DFT results

r2SCAN predicts that Pd$_{3}$V (Pm$\bar{3}$m, no. 221) (uniaxial strain ε = +1.5% along [111]) (remark: not the ground state) has a wavenumber of the lowest-lying optical phonon at the Brillouin zone centre (negative if imaginary) of 125.3 cm^-1.

r2SCAN gives ordered Sr$_{0.5}$Ca$_{0.5}$ZnCl$_{4}$ (I$\bar{4}$, no. 82) a wavenumber of the lowest-lying optical phonon at the Brillouin zone centre (negative if imaginary) of 64.14 cm^-1, a relative permittivity ε$_{r}$ (electronic contribution, averaged over directions) of 3.071, a polarization-averaged long-wavelength refractive index of 1.752 and a n$_{e}$ − n$_{o}$ of -0.027.

HSE06 predicts that FeO$_{3}$Sb (Pm, no. 6) (remark: not the ground state) has a wavenumber of the lowest-lying optical phonon at the Brillouin zone centre (negative if imaginary) of -144.7 cm^-1.

HISS gives CN$_{3}$Zr$_{4}$ (Pmmm, no. 47) a wavenumber of the lowest-lying optical phonon at the Brillouin zone centre (negative if imaginary) of 150.3 cm^-1.

SevenNet-l3i5 (machine-learned potential) predicts that AsCuSeSi (R3m, no. 160) has a wavenumber of the lowest-lying optical phonon at the Brillouin zone centre (negative if imaginary) of 58.65 cm^-1.

r2SCAN gives rutile SnO2 (P42/mnm) a wavenumber of the lowest-lying optical phonon at the Brillouin zone centre (negative if imaginary) of 118.4 cm^-1, a Tr(κ$_{L}$)/3 at room temperature of 46.27 W/m·K, an in-plane (⊥ c) lattice thermal conductivity at room temperature of 38.86 W/m·K, a κ$_{ph}$ ∥ c at room temperature of 61.09 W/m·K and a mean κ$_{lat}$ of the monoisotopic crystal at room temperature of 49.05 W/m·K. In experiments on it, the thermal conductivity is 30.4 W/(m K) (328 K), the thermal conductivity is 55 W/(m K) (rutile, in the basal plane) and the thermal conductivity is 98 W/(m K) (along c, 300 K).

MACE-MPA-0 (machine-learned potential) gives Heusler Co$_{2}$FeGe (uniaxial strain ε = -0.8% along [111]) a wavenumber of the lowest-lying optical phonon at the Brillouin zone centre (negative if imaginary) of 190.7 cm^-1.

MACE-MPA-0 (machine-learned potential) predicts that Cl$_{5}$Na$_{2}$OW (I4mm, no. 107) has a wavenumber of the lowest-lying optical phonon at the Brillouin zone centre (negative if imaginary) of -59.85 cm^-1.